{"formula": "zircon-type LuPO4", "sg": "I41/amd", "measured": "C33 382 GPa (Brillouin scattering), C44 84.6 GPa (Brillouin scattering), C66 21.7 GPa (Brillouin scattering)", "xc": "optB88-vdW", "C33 [GPa]": 374, "C44 [GPa]": 81.8, "C66 [GPa]": 22.4}
{"formula": "barium iron selenide BaFe2Se3", "sg": "Pnma", "measured": "ordered moment 2.75 μB (for Fe, at 5 K, by neutron diffraction, on a powder)", "xc": "r2SCAN", "spin moment at the Fe site [μB]": 3.20}
{"formula": "ZrSeS", "sg": "P3m1", "case": "geometry optimized at the r²SCAN+rVV10 level", "measured": "ZrSeS (alloy, P-3m1): band gap 1.32 eV (optical absorption)", "xc": "G0W0 from PBE", "calculated band gap [eV]": 1.50}
{"formula": "WOF4", "sg": "P-1", "xc": "PBEsol", "remark": "it relaxed far from the starting structure", "a [Å]": 5.823, "lattice parameter b [Å]": 9.054, "lattice parameter c [Å]": 9.155, "angle between the b and c axes [°]": 110.41, "β [°]": 91.46, "interaxial angle gamma [°]": 90.55}
{"formula": "chalcopyrite AgFeSe2", "sg": "I-42d", "xc": "PBE+U", "a [Å]": 6.040, "lattice parameter c [Å]": 11.092}
{"formula": "α-CsCl", "sg": "Pm-3m", "measured": "shear modulus 10 GPa (cubic, polycrystal, 293 K), Young's modulus 25 GPa (cubic, 293 K, polycrystal average from single-crystal data), Poisson's ratio 0.27 (cubic, polycrystal, 293 K), C11 36.44 GPa (single crystal, 298 K), C12 9.2 GPa (single crystal, 293 K, ultrasonic)", "xc": "vdW-DF2", "polycrystalline shear modulus G [GPa]": 9.85, "orientation-averaged Young's modulus [GPa]": 25.1, "isotropic Poisson's ratio": 0.273, "C11 [GPa]": 36.0, "C12 [GPa]": 9.6, "C13 [GPa]": 9.6}
{"formula": "scheelite-type CaMoO4", "sg": "I41/a", "measured": "static permittivity 9.5 (scheelite, ceramic, microwave, 2% Mo excess, sintered at 1000 C)", "xc": "revPBE", "static εr": 13.6}
{"formula": "skutterudite IrSb3", "measured": "volume 24.73 Å³/atom (diffraction)", "xc": "PBEsol", "volume per atom [A^3/atom]": 25.0}
{"formula": "spinel Co3S4", "measured": "a = 9.416 Å (spinel)", "xc": "r2SCAN", "a [Å]": 9.452}
{"formula": "VOCl", "sg": "Pmmn", "measured": "a = 3.3, b = 3.78, c = 7.91 Å (diffraction, on the paper's own axes)", "xc": "revTPSS", "remark": "it relaxed far from the starting structure", "a [Å]": 3.292, "lattice parameter b [Å]": 3.793, "lattice parameter c [Å]": 9.489}
{"formula": "diopside (CaMgSi2O6)", "sg": "C2/c", "xc": "r2SCAN0", "C33 [GPa]": 295, "C44 [GPa]": 86.7, "C66 [GPa]": 80.0}
{"formula": "TbN", "sg": "Fm-3m", "measured": "a = 4.92 Å", "xc": "PBE", "a [Å]": 4.947}
{"formula": "Ag5SbS4", "sg": "Cmc21", "measured": "a = 7.84, b = 12.47, c = 8.54 Å (diffraction, on the paper's own axes)", "xc": "optB86b-vdW", "a [Å]": 7.825, "lattice parameter b [Å]": 12.313, "lattice parameter c [Å]": 8.530}
{"formula": "NaCl-type YbSe", "xc": "optB86b-vdW", "C33 [GPa]": 154, "C44 [GPa]": 29.4, "C66 [GPa]": 29.4}
{"formula": "rock-salt SrSe", "measured": "zone-centre LO phonon 201 cm⁻¹", "xc": "LDA", "maximum phonon frequency at Γ with the non-analytical term correction [cm⁻¹]": 204, "zone-centre longitudinal optic mode frequency [cm⁻¹]": 204}
{"formula": "H4B2O4", "sg": "P21/c", "measured": "volume 8.98 Å³/atom (273 K, diffraction)", "xc": "PBE", "remark": "it relaxed far from the starting structure", "volume per atom [A^3/atom]": 11.5}